First-principles data

A sheet of VSSe (P3m1) (2 layers) was studied in PBE+D3(BJ), where its calculated band gap Eg equals 0.00 eV. hexagonal Y4As2S3 (#187) was studied in GGA-PBEsol, where its bulk modulus B equals 69 GPa. hexagonal CrSe (#194) was studied in PET-OMat-S (machine-learned potential) (remark: not the ground state), where its volume per atom equals 19.6 Å³/atom. In the lab, CrSe (P63/mmc) shows a volume of 17.97 Å³/atom (diffraction). orthorhombic K2S3 (#36) was studied in PET-MAD-S 1.6 (machine-learned potential), where its formation energy from the elements equals -1.00 eV/atom. In experiments on it, the formation enthalpy is -0.969 eV per atom (at 298 K, from a table of recommended values). Within HSE03, a sheet of trigonal ordered Sn0.75Ge0.25Se2 (#164) (1 layer) is found to have a CBM depth below vacuum of 5.39 eV. Within MACE-MPA-0 (machine-learned potential), fluorite-type Al2Cu(110) surface (#225) (8.1 Å film) is found to have a surface energy per unit area of 1.14 J m⁻². trigonal Te(0001) surface (18.0 Å film) was studied in GGA-PBEsol (remark: doubtful), where its mean nearest-neighbor separation equals 3.058 Å and its shortest interatomic contact equals 3.045 Å. Within r²SCAN, the (10-10) surface of HfNbC2 (R-3m) (5.5 Å film) is found to have a calculated band gap Eg of 0.00 eV. A neutral Sn vacancy in Mg2SnSiN4 (I-4) (32-atom cell, from the pure elements) was studied in PET-OMat-S (machine-learned potential), where its E_f equals 7.06 eV. Within HSEsol, cubic AlAs(110) surface (10.1 Å film) is found to have an E_vac − E_VBM of 5.84 eV. As measured, AlAs (F-43m) has an ionisation energy of 6 eV. monoclinic MgCu2SnSe4(100) surface (#12) (12.6 Å film) was studied in GGA-PBE, where its E_vac − EF equals 5.53 eV. Within r²SCAN+rVV10, hexagonal MoTaSe2S2 (#187) (remark: doubtful: the average over energy may be far from the value at the Fermi level itself, and can even change the other way) is found to have a density of states within about 0.4 eV of the Fermi energy of 0.333 states/eV per atom. 3R-MoS2 was studied in rSCAN, where its mh* (harmonic average over directions) equals 0.658 m₀. Experimentally, MoS2 (2H, P63/mmc) has a hole mass of 0.8 m_e (in the basal plane, 20 K, ARPES). Within PET-OMat-S (machine-learned potential), trigonal Co3Zn2 (#156) is found to have a bulk modulus B of 135 GPa. Within PW91, C substituting for N (next to 3 Al and 1 In) in In3GaAl2N6 (P3m1) (1 in 18) (remark: doubtful: the moment doesn't fit the electron count, so bands are partly filled on this k-mesh) is found to have a calculated widest DOS gap near the Fermi level EF of 0.600 eV and a calculated energy of the lowest unoccupied state relative to the highest occupied state of 0.000 eV. Mg2TiSiO6 (R3) was studied in GGA-PBEsol, where its bulk modulus B equals 206 GPa.